r²SCAN run on In2Ge2O7 (Fd-3m) finished: mean atomic volume = 10.5 A^3/atom [experiment: In2Ge2O7 (C2/m): volume = 12.73 Å³/atom (300 K, diffraction)]
r²SCAN+rVV10 run on KAl(CN2)2 (I-42d) finished: mean atomic volume = 15.1 A^3/atom
HSE run on Li4TaSb11O32 (Fmmm) finished: mean atomic volume = 11.1 A^3/atom
r²SCAN run on Ta2Cu3O8 (P-1) finished: mean atomic volume = 11.5 A^3/atom
r²SCAN run on CaMgBe4N4 (P-3m1) finished: mean atomic volume = 8.3 A^3/atom
r²SCAN run on Zr3Th3CN5 (Cm) finished: mean atomic volume = 14.6 A^3/atom
r²SCAN run on Ni2Zn3Si (Fd-3m) finished: mean atomic volume = 12.4 A^3/atom
r²SCAN+rVV10 run on TlI3 (Cmcm) finished: mean atomic volume = 42.5 A^3/atom
r²SCAN run on pure-silica chabazite (SiO2) finished: mean atomic volume = 22.0 A^3/atom [experiment: SiO2 (P3121): volume = 12.56 Å³/atom (diffraction)]
SCAN run on Ti3Cd2C2 (R-3m) finished: mean atomic volume = 14.2 A^3/atom
r²SCAN run on Cr3MgSe4 (I4/mmm) finished: mean atomic volume = 19.3 A^3/atom
r²SCAN+rVV10 run on ordered CdTe0.8Se0.2 (P3m1) finished: mean atomic volume = 33.3 A^3/atom
HSE06+D3 run on hexagonal GaTe (P63/mmc) finished: mean atomic volume = 28.8 A^3/atom [experiment: GaTe (C2/m): volume = 29.94 Å³/atom (diffraction)]
r²SCAN run on K2MoO4 (C2/m) finished: mean atomic volume = 18.1 A^3/atom [experiment: volume = 18.21 Å³/atom (diffraction)]
r²SCAN run on CuFe3Mn4As4 (P4/nmm) finished: mean atomic volume = 14.7 A^3/atom
r²SCAN run on Ca3CuAu6Ge4 (Imm2) finished: mean atomic volume = 19.5 A^3/atom
r²SCAN run on Al3W2Si (C2221) finished: mean atomic volume = 14.6 A^3/atom
r²SCAN+U run on Ta7Cu3O19 (P63/m) finished: mean atomic volume = 11.7 A^3/atom
r²SCAN run on Mg7Ca8Ge9O32 (P1) finished: mean atomic volume = 13.0 A^3/atom
HSE run on LiY7Cu16O32 (P1) finished: mean atomic volume = 10.8 A^3/atom
HSEsol run on Al7Ga8Ag15LaLiSe32 (P1) finished: mean atomic volume = 24.2 A^3/atom
r²SCAN run on AcGe (Cmcm) finished: mean atomic volume = 30.3 A^3/atom
r²SCAN run on WUC2 (Pnma) finished: mean atomic volume = 12.7 A^3/atom
HSEsol run on Ga2Mg2Cu2Cs4Se5S3 (C2) finished: mean atomic volume = 26.3 A^3/atom
rev-vdW-DF2 run on CsFrS (Pnma) finished: mean atomic volume = 40.8 A^3/atom
HSE run on Zn4PS2Br (Pmn21) finished: mean atomic volume = 21.8 A^3/atom
HSE run on Ga13SbAs7P7 (R3) finished: mean atomic volume = 22.2 A^3/atom
r²SCAN+rVV10 run on SnPbKRbBr2Cl4 (P21/m) finished: mean atomic volume = 30.1 A^3/atom
r²SCAN+rVV10 run on Mo3Hg2Br8 (P-1) finished: mean atomic volume = 28.2 A^3/atom
r²SCAN run on Lu2MgPtO6 (P21/c) finished: mean atomic volume = 11.2 A^3/atom
r²SCAN run on Cu2BaO4 (P4/mnc) finished: mean atomic volume = 15.8 A^3/atom
r²SCAN run on AcRb2F5 (Cmcm) finished: mean atomic volume = 20.9 A^3/atom